Within GGA-PBEsol, a (100) slab of lanthanum gold nitride LaAuN in #129 (5.5 Å thick film) is found to have a surface energy of 1.49 J/m². A (100) film of Ti2Pt (about 8 Å thick, with Ag for the outermost Pt) was studied in HSE06 hybrid DFT, where its density of states within about 0.2 eV of the Fermi level equals 0.762 states/eV per atom. Within GGA-PBEsol, Ni substituting for V in scheelite-type YVO4 in I41/a (10% Ni) (remark: doubtful: the cells may be in different spin or electronic states, so their differences needn't come from the stated change) is found to have a calculated widest gap near the Fermi level of 1.205 eV and a calculated gap between filled and empty levels of 0.021 eV. When undoped YVO4 (zircon, I41/amd) is measured, the band gap is 3.8 eV (single crystal, optical absorption and reflectance). Within DFT-LDA, a (110) slab of Zr-Ti-Ni compound Zr2TiNi in #99 (4.4 Å thick film) (remark: doubtful: it includes the strain energy of another functional's geometry) is found to have a surface energy of 1.77 J/m². Within PET-MAD-S 1.6 (machine-learned potential), a neutral Rh antisite on the Ga site in Rh-Pd-Ga compound RhPdGa in #107 (27-atom host supercell, chemical potentials taken from the elemental phases) is found to have a defect formation energy of 2.12 eV. the cesium potassium sulfide Cs3KS2 in #115 was studied in HSE06 hybrid DFT, where its lattice constant a equals 5.665 Å and its lattice constant c equals 8.007 Å. Within HSE06 hybrid DFT, the (010) surface of IrPTe in Pmn21 (14.7 Å film) (remark: doubtful: it includes the strain energy of another functional's geometry) is found to have a surface energy of 1.38 J/m². Within GW (G₀W₀@r2SCAN), the magnesium lanthanum copper phosphide MgLaCuP2 in #156 is found to have a calculated band gap of 0.88 eV. A (101)-oriented film of Pt-Ag compound Pt4Ag (parent-cubic {531} orientation, thickness of about 10 Å, with replacement of the outermost platinum by nickel) was studied in GGA-PBEsol, where its density of states within about 0.2 eV of the Fermi level equals 1.362 states/eV per atom, its spin polarisation near the Fermi level equals -23.88 % and its largest spin moment on one atom equals 0.816 μB. the Ag-In-Sn compound Ag15InSn4 in #123 was studied in GGA-PBEsol (remark: doubtful), where its density of states within about 0.4 eV of the Fermi level equals 0.326 states/eV per atom. the barium nickel oxide Ba3NiO4 in #167 was studied in HISS, where its calculated widest gap near the Fermi level equals 4.460 eV, its calculated gap between filled and empty levels equals 4.460 eV and its largest spin moment on one atom equals 1.555 μB. Within HSE06 hybrid DFT, the neutral Zn vacancy in spinel zinc cobaltite (28 atoms/cell) is found to have a calculated widest gap near the Fermi level of 1.675 eV, a calculated gap between filled and empty levels of 0.582 eV, a net spin moment of the cell of 2 μB and a largest spin moment on one atom of 0.275 μB. In experiments on ZnCo2O4 (Fd-3m), the band gap is 1.3 eV (film, x-ray photoemission and absorption with optical spectroscopy).